At the r2SCAN level, TaNbW4 (Cmmm) (1 + 1 superlattice) shows a density of electronic states g(E) within roughly 0.4 eV on either side of the Fermi level of 0.461 states/eV per atom. At the PBE level, Ag2AlTa (Pccm, no. 49) (2 + 2 superlattice) shows a density of electronic states g(E) within roughly 0.4 eV on either side of the Fermi level of 0.507 states/eV per atom. At the optB88-vdW level, MoTaS4 (P-6m2, no. 187) (remark: doubtful) shows a density of electronic states g(E) within roughly 0.4 eV on either side of the Fermi level of 0.333 states/eV per atom. According to PBE, TiZrN2 (P-6m2) has a density of electronic states g(E) within roughly 0.4 eV on either side of the Fermi level of 0.311 states/eV per atom. Experiment gives Ru (P63/mmc) a product of resistivity and mean free path of 5.06 10⁻¹⁶ Ω m² (film, by Fuchs' model, Fuchs-Sondheimer fit of resistivity against thickness). According to PBE, Ru (Fm-3m) has a density of electronic states g(E) within roughly 0.4 eV on either side of the Fermi level of 1.118 states/eV per atom, a direction-averaged ωp of 10.36 eV and a ⟨ρλ⟩ (orientational average) of 3.551 10⁻¹⁶ Ω m². At the PBE level, AgCd (P-6m2, no. 187) (1 + 1 superlattice) shows a density of electronic states g(E) within roughly 0.4 eV on either side of the Fermi level of 0.325 states/eV per atom, a direction-averaged ωp of 8.730 eV, a Drude ħω_p (ab-plane component) of 8.787 eV, an intraband plasma frequency ωp (E ∥ c) of 8.614 eV and a ρ0λ along c of 9.761 10⁻¹⁶ Ω m². According to PBEsol, InAgAu2 (Pmm2, no. 25) has a density of electronic states g(E) within roughly 0.4 eV on either side of the Fermi level of 0.261 states/eV per atom. At the optB88-vdW level, Ir4ZrCa (F-43m, no. 216) (1 + 1 superlattice) shows a density of electronic states g(E) within roughly 0.4 eV on either side of the Fermi level of 0.664 states/eV per atom. At the MS2 level, Ta2TiZrSi3Ge (Pm, no. 6) (1 + 1 superlattice) shows a density of electronic states g(E) within roughly 0.4 eV on either side of the Fermi level of 0.524 states/eV per atom. According to r2SCAN, PdRu (R-3m, no. 166) (1 + 1 superlattice) has a density of electronic states g(E) within roughly 0.4 eV on either side of the Fermi level of 1.321 states/eV per atom, a direction-averaged ωp of 7.439 eV, a Drude ħω_p (ab-plane component) of 7.398 eV, an intraband plasma frequency ωp (E ∥ c) of 7.520 eV, a ⟨ρλ⟩ (orientational average) of 4.868 10⁻¹⁶ Ω m² and a basal-plane resistivity scaling figure of merit (ρ0λ) of 5.056 10⁻¹⁶ Ω m². At the r2SCAN level, fcc palladium (remark: doubtful) shows a density of electronic states g(E) within roughly 0.4 eV on either side of the Fermi level of 1.593 states/eV per atom. At the LDA level, Co2Sb2PS (Pm, no. 6) shows a density of electronic states g(E) within roughly 0.4 eV on either side of the Fermi level of 0.303 states/eV per atom.